Computed values

When an ultrathin sheet of CdHgTe2 (P21/c) (2L) is calculated with rVV10, the theoretical E_g (direct) is 0.777 eV.

When SnGe4Si (Cm) is calculated with HSE, the theoretical E_g (direct) is 0.740 eV.

We ran HISS on a Bi2Sb2Te3(11-20) slab (R-3m) (8.7 Å thick layer) and found that its theoretical E_g (direct) is 0.587 eV.

When the (110) surface of Pb5S3Se2 (I4/mmm) (12.0 Å film) is calculated with HSE, the theoretical E_g (direct) is 1.784 eV.

When the (100) surface of InGaSb2 (Pmn21) (11.1 Å film) is calculated with HSE, the theoretical E_g (direct) is 1.136 eV. Experimentally, bulk Ga0.5In0.5Sb (alloy, F-43m) has a band gap of 0.34 eV.

We ran HISS+SOC on Sr8N4O (F-43m) and found that its theoretical E_g (direct) is 1.129 eV and its hole effective mass (harmonic mean over directions) is 0.772 m0.

When the (110) surface of MgSnBi2 (I-42d) (11.9 Å film) is calculated with r²SCAN, the theoretical E_g (direct) is 0.563 eV.

We ran HISS on the (010) surface of HgZn3STe3 (Amm2) (12.7 Å film) and found that its theoretical E_g (direct) is 1.289 eV.

We ran HSE06+D3 on Hf2ZrTiSe8 (C2/m) and found that its theoretical E_g (direct) is 0.722 eV.

When an InAl3As3Sb(11-20) slab (R3m) (10.4 Å thick layer) is calculated with HSE, the theoretical E_g (direct) is 1.650 eV.

When AgAlS2 (Pna21) is calculated with HSE, the theoretical E_g (direct) is 3.314 eV. In experiments on AgAlS2 (I-42d), the band gap is 3.13 eV (single crystal, room-temperature gap).

When a CuCdGaS3(010) slab (Cm) (3.8 Å thick layer) is calculated with HSE, the theoretical E_g (direct) is 2.793 eV.

We ran HSEsol+SOC on a (001)-oriented slab of RbNaMgO2 (roughly 9 angstroms thick, using the ordered phase's crystallographic axes, outermost rubidium atoms replaced by cesium) and found that its theoretical E_g (direct) is 2.766 eV.

We ran optB88-vdW on a (100)-oriented surface of ZrS2 (zirconium disulfide) (P21/m) (14.4 Å thick layer) and found that its theoretical E_g (direct) is 1.186 eV.

When an Y2PbTe4(001) slab (C2/m) (6.8 Å thick layer) is calculated with HSE12+SOC, the theoretical E_g (direct) is 0.955 eV.

When an Ag2HgSiS3Te(010) slab (Cm) (7.9 Å thick layer) is calculated with HSEsol, the theoretical E_g (direct) is 2.290 eV.

When an Au3In4Bi3(11-20) slab (P3m1) (4.4 Å thick layer) is calculated with HSE (remark: doubtful), the theoretical E_g (direct) is 0.424 eV.

We ran HSE12s on an ultrathin sheet of Nb3TeI7 (P3m1) (3L) (remark: doubtful: the gap is so narrow that the bands may be crossed or inverted) and found that its theoretical E_g (direct) is 0.085 eV.

When a BaScAuSe3(010) slab (P21/m) (10.2 Å thick layer) is calculated with TASK, the theoretical E_g (direct) is 1.895 eV.

When an ultrathin sheet of InSbSe3 (P3m1) (number of layers: 1) is calculated with rVV10, the theoretical E_g (direct) is 1.183 eV. In the lab, bulk InSbSe3 (Pnma) shows a band gap of 0.92 eV (optical measurement).

When an α-gallium dibromide(001) slab (15.0 Å thick layer) is calculated with HSE, the theoretical E_g (direct) is 4.189 eV.

We ran GGA-PBEsol on the (100) surface of Ga4P3Sb (I-42m) (11.2 Å film) and found that its theoretical E_g (direct) is 0.381 eV.

We ran HISS on a HgInPSe(11-20) slab (R3m) (12.6 Å thick layer) and found that its theoretical E_g (direct) is 1.666 eV.

When RbNa4I5 (C2/m) is calculated with HSE03, the theoretical E_g (direct) is 4.321 eV.